Computed values

crystal & space group & experiment & theory & remark & result \\
\hline
C₁₆H₃₀N₂O₄ & C2, #5 & - & r²SCAN+rVV10 & - & hydrostatic pressure coefficient of the energy gap 268 meV/GPa; calculated bandgap volume deformation potential α_V -2.82 eV; calculated derivative of the smallest direct gap with respect to ln V -2.82 eV; modulus of hydrostatic compression 10.5 GPa \\
HfCoCuAl & P-3m1 & - & DFT-r2SCAN & - & occupation n_5d per Hf atom 3.2; DOS-weighted average of E − E_F over occupied Hf 5d states -2.39 eV; occupation n_3d per Co atom 7.9; DOS-weighted average of E − E_F over occupied Co 3d states -1.90 eV; occupation n_3d per Cu atom 9.7; DOS-weighted average of E − E_F over occupied Cu 3d states -3.72 eV \\
Mg3CuIn & C2/m & - & DFT-r2SCAN & - & reflection dip wavelength λ_dip 720 nm; reflectivity at the dip wavelength 63 % \\
Bi₂Sr₄Sb & I4̄2d, #122 & - & r²SCAN+rVV10 & - & CIE L* 64; a* -7; color parameter b* -8; CIELAB chroma C* 11 \\
Al₄Zn₄Ag₃ & P1̄, #2 & - & DFT-r2SCAN & - & NN Zn–Al separation 2.66 angstrom; d_NN(Zn–Zn) 2.69 angstrom; NN Ag–Al separation 2.70 angstrom; NN Ag–Zn separation 2.72 angstrom \\
Ba3Pd2Sn2 & Pbcm & - & DFT-r2SCAN & - & main component V_zz of the EFG tensor at Pd 13.9 ×10²¹ V/m²; palladium electric field gradient (EFG) asymmetry parameter 0.41; modulus of the palladium nuclear quadrupole coupling e²Qq/h 221 MHz; highest ν_NQR(Pd) 64.4 MHz \\
GeS & Amm2 & - & r²SCAN+rVV10 & - & worst-axis ρ_0λ 167 ×10⁻¹⁶ Ω m² \\
VKO₃ & Pbcm, #57 & bulk modulus 84.7 GPa (single crystal, isothermal, linear P-V fit, single-crystal XRD) & DFT-r2SCAN & - & incompressibility 32 GPa \\
Fe₂CsAs₂ & I4/mmm, #139 & - & DFT-r2SCAN & - & main component V_zz of the EFG tensor at Cs -8.97 ×10²¹ V/m²; cesium electric field gradient (EFG) asymmetry parameter 0.20; modulus of the cesium nuclear quadrupole coupling e²Qq/h 0.744 MHz; highest ν_NQR(Cs) 0.159 MHz; main component V_zz of the EFG tensor at Fe 6.17 ×10²¹ V/m²; iron electric field gradient (EFG) asymmetry parameter 0.12 \\
Gd2GeO5 & Pnma & - & DFT-r2SCAN & - & m_e* along b 0.47 m₀; c-axis electron effective mass 0.53 m₀; m_e*[100] 0.60 m₀ \\
C6H9BrN4O & P-1 & - & r²SCAN+rVV10 & - & NN H–O separation 0.98 angstrom; NN H–N separation 1.03 angstrom; NN C–H separation 1.08 angstrom; NN C–N separation 1.33 angstrom; d_NN(C–C) 1.39 angstrom; NN H–Br separation 2.28 angstrom \\
AuAgY₃ & Cmcm, #63 & - & DFT-r2SCAN & - & volume per atom 25.4 Å³/atom \\
IrCuS₂ & C2/m, #12 & - & DFT-r2SCAN & - & average Bader volume of Cu 14.7 Å3; average Bader volume of Ir 15.6 Å3; average Bader volume of S 18.2 Å3 \\
Cu₃GeO₄ & Pmn2₁, #31 & - & r²SCAN+U & - & NN Ge–O separation 1.74 angstrom; NN Cu–O separation 1.91 angstrom \\
Ga₂FeAc₃O₉ & P3̄m1, #164 & - & r²SCAN+U & - & average partial charge on iron by Bader partitioning 1.91 e; average partial charge on gallium by Bader partitioning 2.00 e; average partial charge on actinium by Bader partitioning 2.29 e; average partial charge on oxygen by Bader partitioning -1.42 e \\
K₂GePoO₆ & R3, #146 & - & DFT-r2SCAN & - & occupation n_3p per K atom 6.0; DOS-weighted average of E − E_VBM over occupied K 3p states -11.05 eV; occupation n_4s per Ge atom 0.6; DOS-weighted average of E − E_VBM over occupied Ge 4s states -6.47 eV; occupation n_4p per Ge atom 0.9; DOS-weighted average of E − E_VBM over occupied Ge 4p states -3.52 eV \\
NiRb₂As₂ & Cmcm, #63 & - & r²SCAN+rVV10 & - & average partial charge on rubidium by Bader partitioning 0.74 e; average partial charge on nickel by Bader partitioning 0.00 e; average partial charge on arsenic by Bader partitioning -0.74 e \\
PdBa₂P & P2₁/m, #11 & - & r²SCAN+rVV10 & - & imaginary part of the interband dielectric function at 0.5 eV 14; imaginary part of the interband dielectric function at 0.75 eV 12; imaginary part of the interband dielectric function at 1 eV 8.6; imaginary part of the interband dielectric function at 1.25 eV 7.0; imaginary part of the interband dielectric function at 1.5 eV 7.4; imaginary part of the interband dielectric function at 2 eV 11 \\
Sm₂O₃ & Ia3̄, #206 & density 7310 kg/m³ (cubic) & DFT-r2SCAN & 4f levels left out & theoretical density 7.09 g/cm3 \\
TlCsSe₄ & Cm, #8 & - & DFT-HSE06 & - & calculated lowest direct bandgap 0.41 eV; calculated band gap including spin-orbit coupling 0.22 eV; calculated direct gap E_g,dir with spin-orbit coupling included 0.23 eV \\
ZrCuBiS₄ & Imma, #74 & - & DFT-r2SCAN & - & occupation n_6s per Bi atom 2.0; DOS-weighted average of E − E_VBM over occupied Bi 6s states -10.18 eV; occupation n_6p per Bi atom 2.1; occupation n_3d per Cu atom 9.7; DOS-weighted average of E − E_VBM over occupied Cu 3d states -1.51 eV; occupation n_4d per Zr atom 2.6 \\
VAgP₂O₇ & P2₁/c, #14 & - & r²SCAN+U & - & opposite-spin valence band edge below the VBM 0.98 eV; energy of the other spin channel's band edge above the conduction band minimum 1.28 eV \\
GeSe & I4/m & GeSe (Pnma): volume 22.57 Å³/atom (diffraction) & r²SCAN+rVV10 & - & volume per atom 25.4 Å³/atom \\
Rh₆LaSiAs₃ & P6̄m2, #187 & - & DFT-r2SCAN & - & DOS(E_F) 0.48 per eV per atom \\